{"formula": "spinel cadmium selenochromite", "sg": "#227", "xc": "SevenNet-l3i5 (machine-learned potential)", "volume [Å³/atom]": 23.0, "experimental value": "volume = 22.12 Å³/atom (diffraction)"}
{"formula": "simple cubic elemental antimony", "case": "pressurized to 1.5 GPa", "xc": "AM05", "volume [Å³/atom]": 28.3, "experimental value": "Sb (Pm-3m) at ambient pressure: volume = 31.55 Å³/atom (diffraction)"}
{"formula": "Ti-Ta-Ru compound TiTaRu2", "sg": "#123", "xc": "PET-OMat-S (machine-learned potential)", "volume [Å³/atom]": 15.3}
{"formula": "CoPtNi2Si4", "sg": "Pm", "case": "+1.2% biaxial strain in the (001) plane", "xc": "r2SCAN", "volume [Å³/atom]": 12.8}
{"formula": "B2NAs", "sg": "#187", "xc": "vdW-DF-C09", "volume [Å³/atom]": 12.9}
{"formula": "Hf-Au compound HfAu2", "sg": "#139", "xc": "PBE", "volume [Å³/atom]": 18.7}
{"formula": "ZrTi2NiSi4", "sg": "Pmm2", "xc": "r2SCAN", "volume [Å³/atom]": 14.9}
{"formula": "Zr3CN2", "sg": "#164", "case": "(11-20) biaxial strain, ε = +1.5%", "xc": "PET-OMat-S (machine-learned potential)", "volume [Å³/atom]": 12.7}
{"formula": "AgAu6Al5", "sg": "P3m1", "xc": "PBEsol", "volume [Å³/atom]": 16.6}
{"formula": "Al3As2Sb", "sg": "#119", "case": "uniaxial strain ∥ [001]: -0.75%", "xc": "PBE", "volume [Å³/atom]": 25.6}
{"formula": "rutile titanium(IV) oxide", "sg": "#136", "case": "(100) biaxial strain, ε = +2.4%", "xc": "GFN1-xTB (tight binding)", "volume [Å³/atom]": 9.5, "experimental value": "unstrained TiO2 (P42/mnm): volume = 10.39 Å³/atom (300 K, diffraction)"}
{"formula": "MgZn7S6Se2", "sg": "#156", "case": "(0001) biaxial strain, ε = -1.5%", "xc": "PBEsol", "volume [Å³/atom]": 20.0}
{"formula": "AlN", "sg": "F-43m", "case": "+1.5% biaxial strain in the (111) plane", "xc": "MEAM (force field)", "volume [Å³/atom]": 10.6, "experimental value": "unstrained AlN (P63mc): volume = 10.43 Å³/atom (diffraction)"}
{"formula": "t-zirconium oxide", "case": "uniaxial strain ∥ [110]: -0.75%", "xc": "rigid-ion Morse (force field)", "remark": "doubtful", "volume [Å³/atom]": 11.0, "experimental value": "unstrained ZrO2 (P42/nmc): volume = 11.13 Å³/atom (diffraction)"}
{"formula": "molybdenum (Mo)", "xc": "PBE", "volume [Å³/atom]": 15.9, "experimental value": "volume = 15.59 Å³/atom (diffraction)"}
{"formula": "silver gallium diselenide (AgGaSe2)", "sg": "#40", "xc": "PBEsol", "volume [Å³/atom]": 24.7, "experimental value": "AgGaSe2 (I-42d): volume = 24.42 Å³/atom (diffraction)"}